{"compound": "rhombohedral Gd2Cu4Ga5P9", "space_group": "R3m, rhombohedral", "method": "r2SCAN", "remark": "the magnetic order is undecided", "net magnetic moment [μB/atom]": 0.00}
{"compound": "orthorhombic Rb3AsSe4", "space_group": "Pnma, orthorhombic", "method": "r²SCAN+rVV10", "shear modulus [GPa]": 9, "Young's modulus [GPa]": 23}
{"compound": "Cs3Ag3Sb2", "space_group": "R-3m", "method": "HSE06", "theoretical band gap [eV]": 1.90}
{"compound": "orthorhombic As2O3", "space_group": "Fdd2, orthorhombic", "system": "gap: HSE06, wavelength: 589, thickness: 500", "measured": "As2O3 (claudetite, P21/c): size of the birefringence = 0.14 (greatest minus least index); As2O3 (phase not stated): refractive index = 1.755 (single crystal, at 589 nm)", "method": "an independent-particle absorption spectrum (r²SCAN+rVV10, shifted to HSE06's gap)", "theoretical height of the onset of absorption above the band gap [eV]": 0.16, "spread of the onset of absorption between polarisations [eV]": 0.12, "absorption coefficient at 589 nm [per μm]": 0.00, "limiting solar efficiency of a film 500 nm thick [%]": 0.0, "refractive index at 589 nm": 1.99, "birefringence at 589 nm": 0.096}
{"compound": "cubic TiCoBi", "space_group": "F-43m, cubic", "method": "r2SCAN", "net magnetic moment [μB/atom]": 0.00}
{"compound": "cubic ZrNbOs2(211) slab", "space_group": "Fm-3m, cubic", "method": "r2SCAN", "surface energy [J/m2]": 2.30}
{"compound": "Mn7Cl12", "space_group": "R-3m", "method": "r²SCAN+U+rVV10", "density [g/cm³]": 3.12, "energy above competing phases [meV/atom]": 47}
{"compound": "orthorhombic K2CuNbS4", "space_group": "Fddd, orthorhombic", "method": "r²SCAN+rVV10", "density [g/cm³]": 2.94, "energy above competing phases [meV/atom]": -5, "cohesive energy [eV/atom]": 4.36}
{"compound": "Pb2FeTaO6", "space_group": "Amm2", "method": "r²SCAN+U", "density [g/cm³]": 9.46, "energy above competing phases [meV/atom]": 25}
{"compound": "orthorhombic Ca2CoFeO5", "space_group": "Ima2, orthorhombic", "measured": "Ca2CoFeO5 (Pbcm): volume = 12.24 Å³/atom (293 K, diffraction)", "method": "r²SCAN+U", "volume [Å³/atom]": 12.3}
{"compound": "trigonal BiAu3I6", "space_group": "P-31m, trigonal", "method": "HSE06", "theoretical band gap [eV]": 1.67}
{"compound": "La2PtSi2", "space_group": "Cmcm", "method": "the RPA on formation and cohesion (on PBEsol's orbitals)", "formation energy by the RPA [eV per atom]": -0.93}
{"compound": "orthorhombic Ti3Mn2Sn3", "space_group": "Cmcm, orthorhombic", "method": "r2SCAN", "remark": "the magnetic order is undecided", "largest atomic moment [μB]": 3.51, "magnetisation [T]": 0.00, "size of the spin polarisation at Fermi level [%]": 0.0, "lead of parallel spins over the best other order [meV per magnetic atom]": -1.9}
{"compound": "orthorhombic Ba4Fe4O11", "space_group": "Cmmm, orthorhombic", "method": "r2SCAN", "largest atomic moment [μB]": 3.76, "magnetisation [T]": 0.00, "lead of parallel spins over the best other order [meV per magnetic atom]": -161}
{"compound": "rhombohedral Cu2AlCrO4", "space_group": "R-3m, rhombohedral", "method": "r²SCAN+U", "formation energy [eV/atom]": -2.04}
{"compound": "Cs3Bi2Cl9", "space_group": "P-3m1", "method": "DD-RSH-CAM with spin-orbit coupling", "theoretical excess of the least direct gap over the band gap by DD-RSH-CAM [eV]": 0.14}